formula  space group  experiment  functional  remark  magnetic moment [μ_B/atom]
six-layer hexagonal RuBaO₃  -  RuBaO3 (3C cubic perovskite, Pm-3m): saturation moment per atom = 0.16 μB  r²SCAN  -  0.40
IrScBiO₆  P2  -  r2SCAN+rVV10  -  0.00
IrFeV₂  Immm  -  r²SCAN  the magnetic order is undecided  0.00
Lu3CuO5  P21/c  -  r²SCAN  -  0.00
Rh₄SbTe₃  P6̄m2  -  r²SCAN  -  0.00
HfNiNd₂As₂F₄  P3m1  -  HSE06  4f moments left out  0.00
Ta2Se5  Pmmn  -  r2SCAN+rVV10  -  0.00
WY₂BaTe₆  Cm  -  r²SCAN  -  0.00
ZnHg₂O₃  P6₃/mmc  -  r2SCAN+rVV10  -  0.00
BiInTi₃  P4/nmm  -  r2SCAN+rVV10  -  0.00
MoNbZrS₅  P1  -  r2SCAN+rVV10  -  0.00
TiTaF7  Pnnm  -  r2SCAN+U+rVV10  the magnetic order is undecided  0.11
Zr₂YTe₃  C2/m  -  r2SCAN+rVV10  -  0.00
Ta2S5  Pm  -  r2SCAN+rVV10  -  0.01
Mo₄AlLiO₈  F4̄3m  -  HSE06  -  0.00
FeCaAs₂  P2₁/m  -  r²SCAN  -  0.00